Computed values

| crystal | space group | system | theory | remark | result | lab value |
|---|---|---|---|---|---|---|
| orthorhombic hexavanadium tridecaoxide | #69 | - | r²SCAN | - | average volume per atom 11.3 Å3/atom | V6O13 (Pc): volume 11.54 Å³/atom (95 K, diffraction) |
| cubic BaCeAs2 | #227 | - | r²SCAN | - | bulk modulus B 56 GPa | - |
| tetragonal Li5Ag3Mg4Ge4Te16 | #81 | - | r²SCAN | - | net magnetic moment μ 0.00 μB/atom | - |
| rhombohedral AgBiTi2O6 | #146 | - | r²SCAN | - | formation energy per atom -2.32 eV atom⁻¹ | - |
| Si5C6 | R-3c | (01-12) surface | r²SCAN | may be polar | surface energy γ 2.70 J m⁻² | - |
| NaPrSnSeS2 | P3m1 | - | r²SCAN+rVV10 | - | ρ_calc 4.54 g cm⁻³ | - |
| monoclinic titanium monoxide | #12 | - | r²SCAN+U | - | highest magnetic moment on any atom 0.74 μ_B; volume magnetization μ0M 0.00 T | - |
| triclinic Ni5Al6O14 | #2 | - | r²SCAN | - | modulus of elasticity in shear 116 GPa; elastic modulus 294 GPa | - |
| hexagonal Li2Mg2S3 | #194 | - | HSE06+D3 | - | net magnetic moment μ 0.00 μB/atom | - |
| orthorhombic CuPtO2 | #53 | temperature: 300, grain: 50 | Boltzmann equation in PET-OMat, on a structure that the potential relaxed and DFT didn't | - | off-diagonal share of the lattice thermal conductivity at room temperature in an MLIP-based BTE calculation 0.59 %; Γ_4ph/Γ_total of heat-carrying modes (300 K, BTE, ML potential) 12.4 %; Λ at κ_cum/κL = 0.5 (MLP-based phonon BTE, 300 K) 108.7 nm; a-axis lattice thermal conductivity at room temperature (BTE, machine-learned potential) 34.37 W m⁻¹ K⁻¹; κL along b at room temperature (BTE, MLIP) 18.68 W m⁻¹ K⁻¹; c-axis lattice thermal conductivity at room temperature from the Boltzmann transport equation with a machine-learned potential 27.76 W m⁻¹ K⁻¹ | - |
| SrRuO3 | Pnma | double counting: fixed, bands: r2scan, kelvin: 600 | r²SCAN+DMFT at 600 K with a fixed double counting | - | resistivity change with the assumed scattering rate scaled by 0.1 25 %; paramagnetic-state electron thermal conductivity at 600 K from dynamical mean-field theory 5.9 W m⁻¹ K⁻¹ | - |
| Cs2Au2CdP2 | C2/m | - | r²SCANh | - | computed smallest valence-to-conduction band separation at the same k-point 2.34 eV; computed Eg (with SOC) 1.87 eV; ρ_calc 5.18 g cm⁻³; formation energy ΔEcp relative to the most competing phases 17 meV atom⁻¹ | - |
| LiCuBe7 | I41md | - | r²SCAN | - | net magnetic moment μ 0.00 μB/atom | - |
| hexagonal LaPd2Cd3 | #191 | (10-10) slab | PBEsol | - | surface energy γ 0.95 J m⁻² | - |
| rhombohedral Sm6CrO12 | #148 | temperature: 300 | Boltzmann equation in r²SCAN | - | mean fractional phonon linewidth ⟨Γ/ω⟩ at room temperature from r²SCAN 39.0 % | - |
| rhombohedral V3W | #166 | (40-41) slab | PBEsol | - | surface energy γ 3.25 J m⁻² | - |
| Zn3TiVN5 | P21 | (010) surface | r²SCAN | - | surface energy γ 1.57 J m⁻² | - |
| triclinic Bi2Hg4TaO4F4 | #2 | wavelength: 633, thickness: 10 | r²SCAN+rVV10 | - | a* 0.00; b* 10; chroma in the L*a*b* color space 10; flat-surface solar absorptance 47 %; visible light transmittance of a film 10 nm thick 77 %; width of the energy window where the principal components of Re ε differ in sign 1.26 eV | - |
| monoclinic Ti2SnO6 | #12 | (100) slab | r²SCAN | - | surface energy γ 0.85 J m⁻² | - |
| rhombohedral InGeSe3 | #148 | carriers: electrons | HSE06 with spin-orbit coupling where it matters, at 300 K | - | density of states effective mass for electrons mde with the HSE06 hybrid functional 0.15 m_0 | - |
| BeSiSb2 | I-42d | - | r²SCAN+rVV10 | - | net magnetic moment μ 0.00 μB/atom | - |
| trigonal KPrCd2S4 | #164 | carriers: electrons | full matrix elements in PBEsol, on HSE06's bands | - | full-matrix-element electron mobility 150 cm2/V·s | - |
| monoclinic Li4C3 | #12 | - | r²SCAN+rVV10 | - | average volume per atom 9.7 Å3/atom | - |
| ZnAlBiTe | P3m1 | - | r²SCAN+rVV10 | - | net magnetic moment μ 0.00 μB/atom | - |